Calculated properties

lithium thiogallate [Pna2<sub>1</sub>, no. 33] by r²SCANh => calculated least direct gap 4.33 eV, calculated band gap with spin-orbit coupling 4.32 eV, density 2.92 g/cm³, energy above competing phases -105 meV/atom; vs experiment: band gap = 4.15 eV (orthorhombic Pna21, single crystal, optical absorption), band gap = 4.15 eV, density = 2.94 g/cm³ (calculated X-ray density)
Cs<sub>3</sub>AgAu<sub>2</sub>As<sub>2</sub> [C2/m, no. 12] by HSE => calculated least direct gap 1.85 eV
BiRuTaO<sub>7</sub> [P2<sub>1</sub>, no. 4] by r²SCAN+rVV10 => calculated least direct gap 0.59 eV
GeSbBr<sub>8</sub> [P-1, no. 2] by r²SCAN+rVV10 => calculated least direct gap 2.42 eV
SrAlSi<sub>5</sub>O<sub>2</sub>N<sub>7</sub> [P1, no. 1] by HSE => calculated least direct gap 5.30 eV, calculated band gap with spin-orbit coupling 4.80 eV
Cs<sub>2</sub>AgO(NO<sub>3</sub>) [P1, no. 1], NM calculation by r²SCAN => calculated least direct gap 0.97 eV
zinc pyrovanadate [P-1, no. 2] by HSE => calculated least direct gap 3.80 eV
SrSnTa<sub>2</sub>O<sub>8</sub> [C2/c, no. 15], NM calculation by r²SCAN+rVV10 => calculated least direct gap 4.42 eV
Mg<sub>2</sub>Ti<sub>3</sub>O<sub>8</sub> [P6<sub>3</sub>mc, no. 186] by HSE => calculated least direct gap 4.51 eV
Ti<sub>2</sub>TcO<sub>6</sub> [P2/m, no. 10] by r²SCAN => calculated least direct gap 1.05 eV
ZnSi<sub>2</sub>O<sub>5</sub> [P2<sub>1</sub>/c, no. 14] by r²SCAN+rVV10 => calculated least direct gap 4.51 eV
Ba<sub>2</sub>Fe<sub>3</sub>O<sub>6</sub>(O<sub>2</sub>) [C2, no. 5] by r²SCAN+U => calculated least direct gap 1.40 eV
YSbSe4 [Pmn21] by r²SCAN+rVV10 => calculated least direct gap 1.27 eV
Nd<sub>2</sub>AlMoO<sub>6</sub> [P2<sub>1</sub>/c, no. 14] by HSE (remark: 4f levels left out) => calculated least direct gap 3.19 eV
C<sub>14</sub>H<sub>8</sub>N<sub>2</sub>Se [P2<sub>1</sub>, no. 4] by HSE => calculated least direct gap 1.29 eV
CoGaGeO<sub>5</sub> [Cc, no. 9] by r²SCAN+U => calculated least direct gap 1.83 eV
Al<sub>2</sub>Si<sub>2</sub>O<sub>7</sub> [C2/m, no. 12] by HSE => calculated least direct gap 7.30 eV
quartz-type BPO4 [P3121] by r²SCAN0 => calculated least direct gap 10.86 eV, density 3.10 g/cm³, energy above competing phases 26 meV/atom; vs experiment: density = 3.05 g/cm³ (quartz type, sink-float)
NaLiS [P6<sub>3</sub>/mmc, no. 194] by HSE => calculated least direct gap 4.23 eV
ordered PbZr<sub>0.5</sub>Ti<sub>0.5</sub>O<sub>3</sub> [P4mm, no. 99] by HSE => calculated least direct gap 3.94 eV
NaPbNdIrO<sub>6</sub> [P2<sub>1</sub>, no. 4] by HSE (remark: 4f levels left out) => calculated least direct gap 1.47 eV
rhodium vanadate [Pnc2, no. 30] by HSE => calculated least direct gap 1.74 eV
Sr<sub>3</sub>HfO<sub>5</sub> [Pmc2<sub>1</sub>, no. 26] by r²SCAN => calculated least direct gap 3.63 eV
Li4MoO5 [P-1] by HSE => calculated least direct gap 4.26 eV
LiCuP<sub>2</sub>N<sub>4</sub> [I-4, no. 82] by HSE => calculated least direct gap 4.07 eV
CsLaGe [Pnma, no. 62] by r²SCAN => calculated least direct gap 0.87 eV
GdLuO<sub>3</sub> [Pnma, no. 62] by HSE => calculated least direct gap 6.08 eV
molybdenum tetrasulfide [P1, no. 1] by HSE => calculated least direct gap 2.17 eV, calculated band gap with spin-orbit coupling 2.05 eV; vs experiment: MoS4 (amorphous): optical gap = 1.55 eV (film, S/Mo ratio approximately 4, pulsed laser deposited, Tauc plot)
ordered Ba<sub>1.5</sub>Ca<sub>0.5</sub>SiO<sub>4</sub> [P-3m1, no. 164] by HSE => calculated least direct gap 6.48 eV
3R-indium monoselenide by HSE => calculated least direct gap 1.15 eV, calculated band gap with spin-orbit coupling 1.12 eV; vs experiment: smallest direct gap = 1.35 eV (rhombohedral), band gap = 1.29 eV (γ)
Zn4O2NF [P21/m] by HSE => calculated least direct gap 2.34 eV
LuYMgSnO<sub>6</sub> [R3, no. 146] by r²SCAN => calculated least direct gap 4.40 eV